Computed values

Task: estimate the LDA result for C2 Ca1 K2 O6 (R-3m).
Answer: bulk modulus 63 GPa
In experiments on it, the bulk modulus is 46.9 GPa (single crystal, 295 K, single-crystal and powder synchrotron XRD in a diamond anvil cell).